DFT results

## Ge2Si (P3m1), -1.5% biaxial strain in the (0001) plane
hybrid DFT (HSE06) results
computed smallest direct gap: 1.728 eV

## Ba2O (P4/nmm)
r2SCAN+SOC results
volume: 41.8 Å³/atom

## Cs2PbF6 (P-3m1)
hybrid DFT (HSE06) results
volume: 20.7 Å³/atom

## ordered Ta0.5Nb0.5F4 (Cmmm)
r2SCAN+D3(BJ) results
highest zone-centre vibration of the computed cell: 658.6 cm⁻¹
energy of mixing from NbF4 and TaF4 in the I4/mmm structure: -25.20 meV/atom

## InMnVBr6 (P312)
DFT (r2SCAN) results
volume: 28.9 Å³/atom

## PdO2 (P63mc)
rMGGAC results
mean electron mass: 0.78 m_e

## Ca2BrF3 (Pn-3m)
PET-MAD-S 1.6 (machine-learned potential) results
highest zone-centre vibration of the computed cell: 383.2 cm⁻¹

## FrPb2F5 (I4/mmm)
hybrid DFT (HSE06) results
computed band gap: 4.86 eV

## Cs2RbWO3F3 (R3)
DFT (r2SCAN) results
long-wavelength refractive index (mean over directions): 1.602
birefringence (extraordinary less ordinary index): -0.055

## CH3Cl (Cmc21), at 3 GPa
PET-OMat-S+D3(BJ) (machine-learned potential) results
volume: 9.7 Å³/atom

## AlN (P42/mnm), +2% biaxial strain in the (110) plane
DFT (LDA) results
energy relative to the unstrained cell: 11.44 meV/atom
mean in-plane stress, positive in tension: 8.403 GPa

## ZrMoCN (P31m)
AM05 results
density of states within about 0.4 eV of the Fermi level: 0.455 states/eV per atom

## Ga2InNSbAs (Cm)
vdW-DF-C09 results
density of states within about 0.4 eV of the Fermi level: 0.073 states/eV per atom
energy of mixing from Ga2InNSb2 and Ga2InNAs2 in the Imm2 structure: 14.52 meV/atom

## LaHgS2 (Pmma)
DFT-PBEsol results
lowest optical phonon at the zone centre (negative if imaginary): -206.2 cm⁻¹

## MnPd2PtO6 (Cmmm)
DFT-PBEsol results
lowest optical phonon at the zone centre (negative if imaginary): 46.57 cm⁻¹

## PtPbBiO6 (P312), +1.2% biaxial strain in the (0001) plane
DFT (r2SCAN) results
lowest optical phonon at the zone centre (negative if imaginary): 70.21 cm⁻¹

## CdSnAsSb (Cm)
rev-vdW-DF2 results
density of states within about 0.4 eV of the Fermi level: 0.121 states/eV per atom

## Sc2Se2Te (Immm)
LAK results
energy of formation: -1.64 eV/atom

## Sr2Cr3As2O2 (I-4m2), -2% biaxial strain in the (001) plane
hybrid DFT (HSE06) results
density of states within about 0.2 eV of the Fermi level: 0.251 states/eV per atom
spin polarisation near the Fermi level: 32.59 %
largest spin moment on one atom: 3.601 μB
energy relative to the unstrained cell: 8.134 meV/atom
mean in-plane stress, positive in tension: -3.584 GPa
experiment: unstrained Sr2Cr3As2O2 (I4/mmm): ordered moment = 3.1 μB (for Cr, 4 K, neutron powder diffraction)

## Cd4Mg2Se3STe2 (C2)
PBE0-1/3 results
computed smallest direct gap: 2.888 eV

## BAl4Sb5 (I-4)
DFT (r2SCAN) results
static permittivity: 12.2

## In5AlAs3Bi3 (P3m1)
DFT (r2SCAN) results
remark: without LO-TO splitting
top optical phonon: 342 cm-1

## ordered Ta0.5Nb0.5Mo3 (P4/mmm)
DFT-PBEsol results
lowest optical phonon at the zone centre (negative if imaginary): 135.1 cm⁻¹

## YScCu2Ga2 (P-3m1), at 6 GPa
DFT (LDA) results
density of states within about 0.2 eV of the Fermi level: 0.511 states/eV per atom

## Cu2InAlS4 (I-4)
r2SCAN+D3(BJ)-ATM results
volume: 19.5 Å³/atom

## NiAuBi3 (P21/m), +4.5% shear strain between [010] and [001]
HISS results
computed band gap: 0.00 eV

## PdGe (P213), at 5 GPa
optB88-vdW results
lowest optical phonon at the zone centre (negative if imaginary): 65.18 cm⁻¹

## ZrPtNi4 (F-43m)
hybrid DFT (HSE06) results
density of states within about 0.2 eV of the Fermi level: 0.573 states/eV per atom
shear modulus (Hill average): 97.25 GPa
Young's modulus (Hill average): 253.6 GPa
elastic constant C11: 341.1 GPa
elastic constant C12: 153.0 GPa
elastic constant C44: 99.45 GPa

## HfTiMoZn (F-43m)
DFT (r2SCAN) results
phonon-limited resistivity at 300 K: 42.6 μΩ cm

## NbWRu6Si4 (I4/mmm)
DFT-PBEsol results
remark: without LO-TO splitting
top optical phonon: 418 cm-1

## In2BP3 (I-4m2), -0.5% biaxial strain in the (001) plane
DFT (r2SCAN) results
volume: 20.3 Å³/atom

## rhombohedral perovskite KNbO3, -0.5% biaxial strain in the (10-10) plane
DFT-PBEsol results
remark: without LO-TO splitting
top optical phonon: 574 cm-1
experiment: unstrained KNbO3 (R3m): highest zone-centre phonon = 600 cm⁻¹ (A1(TO) frequency)